Simulation summary

At the G₀W₀@r²SCAN level, LuNaS2 (R-3m) (geometry optimized with r2SCAN) shows a computed min. direct gap of 5.07 eV.

According to HSE06, Na2O13Ti6 (C2/m) has a computed min. direct gap of 4.70 eV. As measured, it has a band gap of 3.5 eV (powder).

At the B3LYP level, H3NaO6Se2 (P2_1/c) shows a computed min. direct gap of 6.30 eV. Experimentally, it has an optical gap of 4.9 eV (single crystal, 298 K, approximate value, optical absorption edge).

At the LAK level, orthorhombic CaCl2 (Pnnm) shows a computed min. direct gap of 6.17 eV. Measurements on it find a band gap of 10.5 eV (single crystal, XPS and quantum yield).

At the DD-RSH-CAM with spin-orbit coupling level, RbSc(SeO3)2 (P63mc) (on the r2SCAN structure) shows a computed min. direct gap of 8.17 eV. In experiments on RbSc(SeO3)2 (P63mc), the optical gap is 4.9 eV (298 K, UV-vis diffuse reflectance).

At the HSEsol level, Al4B14Ba6O33 (P-1) shows a computed min. direct gap of 6.27 eV.

According to PBE, spinel Ga2O4Zn (Fd-3m) has a computed min. direct gap of 2.49 eV.

At the B3LYP level, BiTe2Tl (R-3m) (at the r2SCAN+rVV10 geometry) shows a computed min. direct gap of 1.08 eV.

According to DD-r²SCANH with spin-orbit coupling, rock-salt BaS (at the r2SCAN+rVV10 geometry) has a computed min. direct gap of 3.92 eV. Experiment gives it a smallest direct gap of 3.94 eV (NaCl structure, 2 K, at X).

At the r²SCAN0 level, Bi2Ge3O9 (P6_3/m) shows a computed min. direct gap of 5.84 eV.

According to rVV10, alpha-Mn3O4 has a computed min. direct gap of 0.80 eV.

At the B3LYP level, rutile F2Mg shows a computed min. direct gap of 9.56 eV. In experiments on it, the band gap is 12.4 eV (reflectance).

At the vdW-DF2 level, Li2O3Si (Cmc2_1) shows a computed min. direct gap of 5.44 eV.

At the HSEsol level, AgI (F-43m) shows a computed min. direct gap of 2.35 eV. Experimentally, it has a band gap of 2.8 eV (zincblende).

According to HSE06 with spin-orbit coupling, BaV2O6·H2O (P212121) (on the r2SCAN structure) has a computed min. direct gap of 4.77 eV.

At the B3LYP level, K2Mo2O7 (P-1) shows a computed min. direct gap of 5.28 eV.